Computed values

PBEsol+DMFT run on TaMoAsP [#44], uniaxial [100] strain of -0.75% finished: maximum PM-phase persistent d-shell moment = 0.049 Bohr magnetons, largest instantaneous d-electron local moment = 1.736 Bohr magnetons, QP mass enhancement = 1.050
vdW-DF3-opt2 run on NbIr [P4/mmm], -0.8% biaxial strain in the (100) plane finished: cell volume per atom = 15.6 A^3/atom [lab value: unstrained NbIr (P4/mmm): volume 15.68 Å³/atom (diffraction)]
hybrid DFT (HSE06) run on HgMnSeTe [#115] (remark: not the ground state) finished: net spin moment = 1.25 μB/atom
vdW-DF3-opt1 run on epsilon-TiO, -0.75% (0001) biaxial strain (remark: doubtful: the average over energy may be far from the value at the Fermi level itself, and can even change the other way) finished: density of states within about 0.2 eV of the Fermi energy = 0.160 states/eV per atom
DFT (r2SCAN) run on Mn2C [#140] finished: D_calc = 7.120 g cm⁻³, average nearest-neighbor distance = 2.172 Å, unit cell dimension a = 5.014 Å, lattice constant c = 4.523 Å, mean distance d_avg of the 10 nearest atoms from the C site = 2.190 Å
DFT (PBEsol) run on TiInF6 [#148] (remark: doubtful) finished: unit cell dimension a = 5.323 Å
HSE06+D3(BJ) run on CBr3F [#62], at p = 4.5 GPa finished: theoretical minimum direct energy gap = 4.671 eV, harmonic mean of the directional hole effective masses = 1.623 m₀
PET-OMat-S (machine-learned potential) run on Mn2Ga2AlIn [#8] finished: modulus of rigidity (Hill average) = 58.07 GPa, polycrystalline Young's modulus (Hill) = 143.8 GPa, highest phonon frequency at q = 0 for the cell used in the calculation = 351.9 1/cm, relative energy E_rel (reference: Amm2 ordering) = 2.760 meV/atom, ν (Hill average) = 0.238, longitudinal sound velocity vl (polycrystalline) = 5.201 km s⁻¹
PET-OMat-S (machine-learned potential) run on Cs2HAuCl6 [#139] finished: E_form = -1.27 eV atom⁻¹
hybrid DFT (HSE06) run on Sr2Ca4SeTe5 [#12], +2% [010] uniaxial strain, lateral dimensions fixed finished: average nearest-neighbor distance = 3.161 Å, shortest bond length from Te to its first coordination sphere = 3.195 Å, longest Te bond length in the first coordination shell = 3.323 Å
PET-MAD-S 1.6 (machine-learned potential) run on CaLaCuSSe2 [#63] finished: bulk elastic modulus = 52 GPa
DFT (PBEsol) run on SrCaO2 [#164] finished: min. optical phonon freq. at Γ (imag. as negative) = 80.39 1/cm, relative permittivity εr (electronic contribution, averaged over directions) = 3.990, mean long-wavelength refractive index = 1.998, optical anisotropy Δn (ne − no) = 0.052